Simulation summary

CsKFe4O7 (space group P6_3mc, hexagonal)
functional: hybrid DFT (HSE06)
calculated band gap: 3.58 eV

KSrCl3 (space group R3c, rhombohedral)
functional: r2SCAN+rVV10
cell volume per atom: 32.5 A^3/atom

LiAlS2 (lithium aluminum disulfide) (space group Pna2_1, orthorhombic)
functional: G0W0 from r2SCAN, before the exciton
calculated E_g (G0W0, no excitonic correction): 6.33 eV

RbAlSe2 (space group C2/c, monoclinic)
functional: r2SCAN+rVV10
magnetic moment per atom: 0.00 μB/atom

TlFe(SO4)2 (space group C2/m, monoclinic)
functional: r2SCAN+U
formation enthalpy: -1.57 eV atom⁻¹

Zr2IBr3 (space group P3m1, trigonal), gap: HSE06, wavelength: 589, thickness: 500
functional: r2SCAN+rVV10
calculated Kane energy parameter of the lowest vertical band-to-band transition: 0.09 eV

YCoNi2 (space group R-3m, rhombohedral), double counting: fixed, kelvin: 600
functional: PBEsol+DMFT at 600 K with a fixed double counting
magnetic-ion character at the poorer band edge in DMFT, set to 0 if gapless or if a wide band determines the gap: 0.0 %

CsTi3Sb5 (space group P6/mmm, hexagonal)
functional: DFT (PBE)
cell volume per atom: 30.5 A^3/atom

half-Heusler TiCoAs
functional: hybrid DFT (HSE06)
calculated band gap: 1.75 eV

Ba2NiSnO6 (space group Fm-3m)
functional: DFT (r2SCAN)
maximum local magnetic moment: 2.00 Bohr magnetons
magnetization: 0.34 T

LaFe3Si2 (space group P6/mmm, hexagonal)
functional: DFT (r2SCAN)
maximum local magnetic moment: 2.43 Bohr magnetons
magnetization: 0.00 T
Fermi-level spin polarization magnitude: 0.0 %
energy by which FM order is favored over the best competing order: -96 meV per magnetic atom

Ta3SiB5 (space group Cmcm, orthorhombic)
functional: DFT (PBE)
ρ: 11.46 g/cm^3
E_coh per atom: 7.30 eV atom⁻¹
density of states at the Fermi level: 0.27 per eV per atom

NiAs-type TiTe (space group P63/mmc), no spin
functional: DFT (r2SCAN)
shear modulus G: 49 GPa
Young's modulus (Y): 124 GPa

Li2MoFeAs2 (space group P-4m2, tetragonal)
functional: DFT (r2SCAN)
formation enthalpy: -0.48 eV atom⁻¹

Ge4TeSe3 (space group P3m1, trigonal)
functional: r2SCAN with spin-orbit coupling
valence-band-edge valley splitting calculated with r²SCAN: 0.000 meV

BaO (barium monoxide) (space group P-6m2, hexagonal)
functional: DFT (r2SCAN)
magnetic moment per atom: 0.00 μB/atom

SrSO4 (strontium sulphate) (space group I4_1/amd, tetragonal)
functional: hybrid DFT (HSE06)
magnetic moment per atom: 0.00 μB/atom

LuCuSe2 (space group P3m1, trigonal)
functional: hybrid DFT (HSE06)
calculated direct gap E_g^dir: 2.43 eV

Zn2SnGeN4 (space group I-42m, tetragonal)
functional: an optimally tuned hybrid (PBE-based, with a spin-orbit correction)
calculated E_g,dir − E_g,fund (OT hybrid functional): 0.00 eV

ZrCl2 (zirconium(II) chloride) (space group P2/m, monoclinic)
functional: r2SCAN+D4
ρ: 3.55 g/cm^3
density of states at the Fermi level: 0.079 per eV per atom

Nb5Ni4As4 (space group I4/m, tetragonal)
functional: DFT (PBE)
cell volume per atom: 14.7 A^3/atom

alpha-iron sesquioxide
functional: PBE0
magnetic moment per atom: 0.00 μB/atom
observed: saturation moment per atom = 0.002 μB (α (hematite), in a saturating field, along perpendicular to [111], weak ferromagnetic moment of canted antiferromagnet)

Cs2NbF6 (space group C2/m, monoclinic)
functional: DFT (PBE)
cell volume per atom: 20.8 A^3/atom
observed: Cs2NbF6 (P-3m1): volume = 19.50 Å³/atom (293 K, diffraction)

Ba3Tm2O6 (space group R3, rhombohedral)
functional: DFT (r2SCAN)
remark: 4f levels left out
calculated band gap: 3.55 eV